Calculated properties

AuCu4Ag2In2 in C2/m, no. 12 by HSE06 → energy of formation -0.05 eV/atom
Fe3Pt2Pd5 in P4/mmm, no. 123 by PBEsol → calculated band gap 0.00 eV
K2ZnH4 in I4/mmm by PBEsol → mean electron mass 0.36 m_e
InTe2 in P-3m1, no. 164 by HSE06+D3(BJ) → volume 28.3 Å³/atom
C2H8N2 in P21/c, no. 14, under 4 GPa by PET-OMAD-S+D3(BJ) (machine-learned potential) → volume 5.5 Å³/atom; vs measured: C2H8N2 (P21/c) at ambient pressure: volume 6.70 Å³/atom (296 K, diffraction)
hunchunite (Au2Pb), -1.5% isotropic strain within the (001) plane by EAM (force field) → volume 20.9 Å³/atom; vs measured: unstrained Au2Pb (Fd-3m): volume 20.75 Å³/atom (diffraction)
MoPt3 in Pm-3m, +1.5% biaxial strain in the (001) plane by r2SCAN → volume 15.7 Å³/atom
Co2Pt2Ni3 in C2/m, +2.4% uniaxial strain along [010] by LDA → net moment 0.87 μB/atom
Ag2Cd2InGa in Pm, +3.6% biaxial strain in the (001) plane by HSE06 (remark: doubtful: it relaxed to a cell whose proportions differ from the given one's by over 8%) → volume 21.4 Å³/atom
MgAgAs-type ErNiSb by PBEsol → density of states within about 0.2 eV of the Fermi level 2.629 states/eV per atom, mean Fermi velocity 0.544 10⁵ m/s, spin polarisation near the Fermi level -92.34 %, largest spin moment on one atom 2.631 μB
Na2SnCl4 in Cmmm, no. 65 by PET-OMat-S (machine-learned potential) → energy of formation -1.62 eV/atom
Pb2FeTaO6 in Pmm2, no. 25 by r2SCAN+SOC (remark: not the ground state) → largest spin moment on one atom 4.122 μB, largest orbital moment on one atom, in size 0.013 μB; vs measured: Pb2FeTaO6 (alloy, R3m): ordered moment 3.08 μB (for Fe, 10 K, neutron powder diffraction)